Computed values

With DFT (PBEsol), we obtain for a sheet of SnS2 (-1.6% uniaxial strain along a shortest lattice vector) an E(ε) − E(0) of 2.484 meV per atom and a uniaxial stress (tension positive) of -1.210 N/m. Calculations on ordered Mg0.25Cd0.25Zn0.5O [P3m1] (+1.5% uniaxial strain parallel to [11-20]) with DFT (PBEsol) yield an a-axis length of 3.312 angstrom, a lattice constant c of 10.77 angstrom, a ρ_calc of 5.322 g/cm3, a ⟨d_NN⟩ of 1.992 angstrom, a d_min(O–first shell) of 1.953 angstrom and a d_max from O to its first coordination shell of 2.219 angstrom. With DFT (PBEsol), we obtain for zinc-blende aluminium phosphide [F-43m] (shear strain of +2.25% between the [110] and [001] directions) (remark: doubtful) a CBM effective mass of 0.32 m₀. With DFT (PBEsol), we obtain for Cd2MnS3 [Imm2] (+1.5% uniaxial strain parallel to [010]) a mean atomic volume of 23 A^3/atom. With PBE+D3(BJ), we obtain for AgScOSe [Pmm2] (in the AgAlOSe lattice) an average v_F of 7.387 10⁵ m/s. Calculations on wurtzite indium(III) antimonide [P63mc] (-0.5% isotropic strain within the (0001) plane) with DFT (PBEsol) yield a mean atomic volume of 34 A^3/atom. Experiment gives unstrained InSb (F-43m) a volume of 34.12 Å³/atom (diffraction). Calculations on BC2N [Pmm2] with DFT (PBEsol) yield an a-axis length of 2.524 angstrom, a cell length b of 2.549 angstrom, a lattice constant c of 3.625 angstrom, a ρ_calc of 3.478 g/cm3 and a ⟨d_NN⟩ of 1.543 angstrom. Calculations on ordered NiP0.5As0.5 [C2/m] (+2.4% isotropic strain within the (100) plane) with DFT (PBEsol) yield an a-axis length of 11.32 angstrom, a cell length b of 3.574 angstrom, a lattice constant c of 6.203 angstrom, a ρ_calc of 6.944 g/cm3, a ⟨d_NN⟩ of 2.306 angstrom and a d_min(Ni–first shell) of 2.251 angstrom. Calculations on a sheet of BiI3 with PBE+D3 yield a valence band maximum below the vacuum level of 6.6 eV. Calculations on Hf3TiO8 [Pmm2] (on the lattice of Hf3ZrO8) with DFT (PBEsol) yield a calculated direct gap E_g,dir of 2.679 eV. With DFT (PBE), we obtain for Sc6Mn16Pd7 [Fm-3m] a magnetic moment per atom of 1.8 μB/atom. With DFT (PBEsol), we obtain for LiCuFBr [P3m1] a calculated energy gap of 0.2 eV. Calculations on SbTaO4 [Cmmm] with CHGNet 0.3.0 (machine-learned potential) (remark: without LO-TO splitting) yield a highest phonon wavenumber at q = 0 (without LO–TO splitting) of 761 cm-1. Calculations on ordered BaAgP0.5As0.5 [P-6m2] with DFT (PBEsol) yield a compression modulus of 56 GPa. With DFT (PBE), we obtain for rock-salt scandium mononitride (-1% isotropic strain within the (001) plane) a lowest ω_opt(Γ) (< 0 if imaginary) of 259.5 cm-1. Calculations on Ru2Nb3N5 [R-3m] (P = 6 GPa) with DFT (LDA) yield an electronic density of states near the Fermi level (within about 0.2 eV) of 0.352 states/eV per atom.